- Na3Li(SO4)2·6H2O [R3c, #161]: PBE+D3 lattice constant a 8.409 Å, cell length c 30.143 Å; vs measured: a = 8.44, c = 30.19 Å
- ZrSrO3 [Pnma, #62]: vdW-DF-cx lattice constant a 5.824 Å, length of lattice vector b 8.184 Å, cell length c 5.776 Å; vs measured: a = 5.821, b = 8.208, c = 5.801 Å (orthorhombic perovskite, Pnma setting, powder XRD, on the paper's own axes)
- tetrahedrite Cu12Sb4S13: revPBE+D3 lattice constant a 10.119 Å; vs measured: a = 10.34 Å (tetrahedrite)
- CsB3O5 [P212121, #19]: r2SCAN lattice constant a 6.222 Å, length of lattice vector b 8.524 Å, cell length c 9.254 Å; vs measured: a = 6.213, b = 8.521, c = 9.17 Å (diffraction, on the paper's own axes)
- CePt [Cmcm]: RPBE lattice constant a 3.899 Å, length of lattice vector b 11.258 Å, cell length c 4.441 Å; vs measured: a = 3.884, b = 10.845, c = 4.516 Å (diffraction, on the paper's own axes)
- hexagonal Mn3Ge: r2SCANh lattice constant a 5.649 Å, cell length c 4.487 Å; vs measured: a = 5.36, c = 4.32 Å (hexagonal DO19)
- FeI2 [P-3m1, #164]: B3LYP (remark: it relaxed far from the starting structure) lattice constant a 4.177 Å, cell length c 9.903 Å; vs measured: a = 4.04, c = 6.74 Å (CdI2 type)
- NbF5 [C2/m, #12]: B3LYP (remark: it relaxed far from the starting structure) lattice constant a 12.314 Å, length of lattice vector b 16.786 Å, cell length c 6.083 Å, beta 97.46 degrees; vs measured: a = 9.627, b = 14.456, c = 5.128 Å (293 K, powder XRD, on the paper's own axes)
- triclinic WCuO4 [P-1, #2]: PBE lattice constant a 4.898 Å, length of lattice vector b 4.927 Å, cell length c 6.119 Å, angle between the b and c axes 86.44 degrees, beta 78.36 degrees, interaxial angle gamma 84.91 degrees; vs measured: a = 4.709, b = 5.845, c = 4.884 Å (triclinic cuproscheelite, powder x-ray diffraction, on the paper's own axes)
- CaGeO3 perovskite [Pnma, #62]: revTPSS lattice constant a 5.318 Å, length of lattice vector b 7.492 Å, cell length c 5.290 Å; vs measured: a = 5.27 Å (single crystal, 295 K, single-crystal XRD, on the paper's own axes)
- SnGa2GeS6 [Fdd2, #43]: r2SCANh lattice constant a 7.207 Å, length of lattice vector b 45.614 Å, cell length c 11.846 Å; vs measured: a = 7.229, b = 45.366, c = 11.607 Å (298 K, diffraction, on the paper's own axes)
- InF3 [R-3c, #167]: r2SCAN+D3 lattice constant a 5.202 Å, cell length c 14.663 Å; vs measured: a = 5.41, c = 14.377 Å (diffraction)
- CrPbO4 [P21/c, #14]: r2SCAN lattice constant a 6.805 Å, length of lattice vector b 7.437 Å, cell length c 8.741 Å, beta 127.18 degrees; vs measured: b = 7.434 Å (290 K, time-of-flight neutron powder diffraction, on the paper's own axes)
- GdAl2 [Fd-3m]: vdW-DF2 lattice constant a 8.013 Å; vs measured: a = 7.9 Å (Cu2Mg type)
- full-Heusler SnVFe2: r2SCAN lattice constant a 6.040 Å; vs measured: a = 5.959 Å (diffraction)
- CuSr2O2Cl2 [I4/mmm, #139]: r2SCANh lattice constant a 3.956 Å, cell length c 15.748 Å; vs measured: a = 3.975, c = 15.618 Å (diffraction)